Compound  Space group  Theory  Formation energy [eV atom⁻¹]  lab value
A15 Cr3Ga  -  HSE06+D3  -0.07  formation enthalpy -47.2 kJ/mol, or -0.1223 eV/atom (powder, 298 K, direct synthesis calorimetry)
NaYbS2  R-3m  vdW-DF2  -1.75  -
Pd2Si  P-62m  BEEF-vdW, with its ensemble's spread  -0.63  formation enthalpy -240 kJ/mol (298 K)
CsTmZnTe3  Cmcm  PBE  -1.09  -
perovskite NaMgF3  Pnma  r2SCAN0  -3.59  formation enthalpy -1702 kJ/mol, or -3.527 eV/atom (powder, 298 K, precipitation calorimetry)
hexagonal PtPb  -  r2SCAN-L  -0.29  formation enthalpy -69 kJ/mol (give or take 0.034, by direct synthesis calorimetry)
Tl3VS4  I-43m  B3LYP  -0.80  -
Sr2AlNbO6  Fm-3m  r2SCANh  -3.31  -